DFT results

Formula; Space group; Case; Theory; V/N [Å³ per atom]; measured
Ba4BiSbTe; I2_12_12_1; -; optB86b-vdW; 40.7; -
BaGe2NbN5; P2_1; -; DFT (r2SCAN); 15.7; -
MnFeGa2Rh4O12; P-6m2; -; hybrid DFT (HSE06); 10.3; -
V2Sn; I4/mmm; -; DFT (r2SCAN); 17.4; -
MoNSeO7; P2_1/c; -; r2SCAN+rVV10; 14.1; -
CuPtSe2; P2_1/m; -; r2SCAN+rVV10; 18.9; -
Sc2TiO5; Cmc2_1; -; r2SCAN+U; 12.5; -
Ni2Au; P-3; -; DFT (r2SCAN); 12.9; -
tungsten silicide (WSi2); Pnma; -; DFT (r2SCAN); 14.1; WSi2 (I4/mmm): volume 13.48 Å³/atom (diffraction)
Ca4HfAs4; Pnma; -; DFT (r2SCAN); 26.8; -
ZrNb2Fe5; R3m; -; DFT (r2SCAN); 14.5; -
YCu5S4; P-1; -; r2SCAN+rVV10; 16.6; -
LaPd6Si3; P2_1/m; -; DFT (r2SCAN); 16.3; -
ZnV3O7; Pnma; -; r2SCAN+U; 12.2; -
Ga2ZrO3; P4/nmm; -; DFT (r2SCAN); 13.5; -
diphosphorus pentaselenide (P2Se5); P-1; treated as non-magnetic; r2SCAN+rVV10; 28.0; P2Se5 (P21/c): volume 26.97 Å³/atom (295 K, diffraction)
SrZr(BO3)2; R-3c; -; DFT (r2SCAN); 12.3; -
ScSbF6; P21; -; r2SCAN+rVV10; 12.8; -
CsEuMgF6; Imma; -; r2SCAN+rVV10; 16.1; -
ScZn2Ge3; P6/mmm; -; DFT (r2SCAN); 17.4; -
zinc disulfide (ZnS2); P6_3/mmc; -; r2SCAN+rVV10; 20.3; -
trivanadium tetrasulfide (V3S4); Pnnm; -; DFT (r2SCAN); 16.1; V3S4 (P63/m): volume 16.89 Å³/atom (100 K, diffraction)
Sc2Co3Ni5; P3m1; -; DFT (r2SCAN); 12.6; -
IrWSe5; P-1; -; r2SCAN+rVV10; 21.3; -
YSc2Be3Al3Si3C9; P6_3; -; DFT (r2SCAN); 10.7; -
LiY; P-3; -; DFT (r2SCAN); 27.5; -
Zr5Al3C2; Cmcm; -; DFT (r2SCAN); 17.3; -
KCu2As; I4_1/amd; -; r2SCAN+rVV10; 24.7; -
Pt2Ga2Te5; P3m1; -; r2SCAN+rVV10; 26.3; -
NbGe6; P6/mmm; -; DFT (r2SCAN); 19.2; -
TaNb2Se5; Cmcm; -; r2SCAN+rVV10; 20.6; -
Bi2IrO6; R3; -; DFT (r2SCAN); 15.0; -